When TiVPbC (P-3m1) is calculated with DFT-r2SCAN (remark: the magnetic order is undecided), the largest atomic magnetic moment is 0.43 μ_B, the μ_0M_s is 0.00 T, the abs(P(E<sub>F</sub>)) is 0.00 % and the min(E<sub>non</sub>-FM) − E<sub>FM</sub> is -2 meV per magnetic atom.

We ran r2SCAN+U+rVV10 on MnWO4 (P2/c) and found that its largest atomic magnetic moment is 4.16 μ_B, its μ_0M_s is 0.00 T and its min(E<sub>non</sub>-FM) − E<sub>FM</sub> is -6 meV per magnetic atom. In experiments on it, the ordered moment is 4.42 μB (for Mn).

We ran DFT-r2SCAN on Gd2Cu2As3O (P21/m) (remark: the magnetic order is undecided) and found that its largest atomic magnetic moment is 7.04 μ_B, its μ_0M_s is 0.00 T, its abs(P(E<sub>F</sub>)) is 0.00 % and its min(E<sub>non</sub>-FM) − E<sub>FM</sub> is -4 meV per magnetic atom.

When Fe7Ge5O18 (P1) is calculated with r2SCAN+U+rVV10 (remark: the magnetic order is undecided), the largest atomic magnetic moment is 3.91 μ_B, the μ_0M_s is 0.15 T and the min(E<sub>non</sub>-FM) − E<sub>FM</sub> is -53 meV per magnetic atom.

When Cd5 Co4 Ni1 (P4/mmm, tetragonal) is calculated with DFT-r2SCAN (remark: the magnetic order is undecided), the largest atomic magnetic moment is 1.84 μ_B, the μ_0M_s is 0.00 T, the abs(P(E<sub>F</sub>)) is 0.00 % and the min(E<sub>non</sub>-FM) − E<sub>FM</sub> is -10 meV per magnetic atom.

We ran DFT-r2SCAN on Ca1 Lu1 Mn4 Si4 (P4/mmm, tetragonal) and found that its largest atomic magnetic moment is 3.25 μ_B, its μ_0M_s is 0.00 T, its abs(P(E<sub>F</sub>)) is 0.00 % and its min(E<sub>non</sub>-FM) − E<sub>FM</sub> is -69 meV per magnetic atom.

We ran DFT-r2SCAN on MnCN2 (R-3m) and found that its largest atomic magnetic moment is 4.19 μ_B, its μ_0M_s is 0.00 T and its min(E<sub>non</sub>-FM) − E<sub>FM</sub> is -65 meV per magnetic atom.

When Ba2 Mn3 O7 Y1 (Pmmm, orthorhombic) is calculated with DFT-PBEsol, the largest atomic magnetic moment is 3.21 μ_B, the μ_0M_s is 0.00 T, the abs(P(E<sub>F</sub>)) is 0.00 % and the min(E<sub>non</sub>-FM) − E<sub>FM</sub> is -78 meV per magnetic atom.

We ran DFT-r2SCAN on Ca5Al (Pnma) and found that its largest atomic magnetic moment is 0.12 μ_B, its μ_0M_s is 0.02 T and its abs(P(E<sub>F</sub>)) is 3 %.

We ran DFT-r2SCAN on Al7 Co2 Fe2 (I4/mmm, tetragonal) (remark: the magnetic order is undecided) and found that its largest atomic magnetic moment is 0.86 μ_B, its μ_0M_s is 0.00 T, its abs(P(E<sub>F</sub>)) is 0.00 % and its min(E<sub>non</sub>-FM) − E<sub>FM</sub> is -2 meV per magnetic atom.

When GdTe3 (Cmcm) is calculated with r2SCAN+rVV10, the largest atomic magnetic moment is 7.07 μ_B, the μ_0M_s is 0.00 T, the abs(P(E<sub>F</sub>)) is 0.00 % and the min(E<sub>non</sub>-FM) − E<sub>FM</sub> is -4 meV per magnetic atom.

When Co5 Ge3 La1 (Cmcm, orthorhombic) is calculated with DFT-r2SCAN (remark: the magnetic order is undecided), the largest atomic magnetic moment is 1.82 μ_B, the μ_0M_s is 0.00 T, the abs(P(E<sub>F</sub>)) is 0.00 % and the min(E<sub>non</sub>-FM) − E<sub>FM</sub> is 0.0 meV per magnetic atom.

When C3 Cr2 Nb2 (R-3m, rhombohedral) is calculated with DFT-r2SCAN, the largest atomic magnetic moment is 1.99 μ_B, the μ_0M_s is 0.00 T, the abs(P(E<sub>F</sub>)) is 0.00 % and the min(E<sub>non</sub>-FM) − E<sub>FM</sub> is -144 meV per magnetic atom.

We ran DFT-r2SCAN on Ag6TcF12 (R-3) and found that its largest atomic magnetic moment is 1.66 μ_B, its μ_0M_s is 0.04 T, its abs(P(E<sub>F</sub>)) is 100 % and its min(E<sub>non</sub>-FM) − E<sub>FM</sub> is 54 meV per magnetic atom.

We ran DFT-r2SCAN on Ag1 Ge1 Yb1 (P-62m, hexagonal) (remark: the magnetic order is undecided) and found that its largest atomic magnetic moment is 0.36 μ_B, its μ_0M_s is 0.08 T, its abs(P(E<sub>F</sub>)) is 71 % and its min(E<sub>non</sub>-FM) − E<sub>FM</sub> is 1 meV per magnetic atom. When it is measured, the ordered moment is 1.62 μB (for Yb, neutron diffraction).

We ran DFT-r2SCAN on Co1 Mn2 (Cmcm, orthorhombic) and found that its largest atomic magnetic moment is 3.42 μ_B, its μ_0M_s is 0.00 T and its abs(P(E<sub>F</sub>)) is 0.00 %.